Al₆NiCoRu (No. 156)
functional: SevenNet-l3i5 (machine-learned potential)
C44: 18.54 GPa

ordered Zr₀.₅Ti₀.₅CoAs (No. 115)
functional: BLYP
remark: without LO-TO splitting
maximum zone-center phonon frequency (no LO-TO splitting): 264 cm⁻¹

PdPtCoFe₉ (No. 6), uniaxial [001] strain of +0.8%
functional: GGA-PBEsol
calculated electronic band gap: 0.00 eV

CuO (No. 129)
functional: DFT-LDA
cell volume per atom: 10.8 Å³ per atom
expt.: CuO (C2/c): volume 10.13 Å³/atom (diffraction)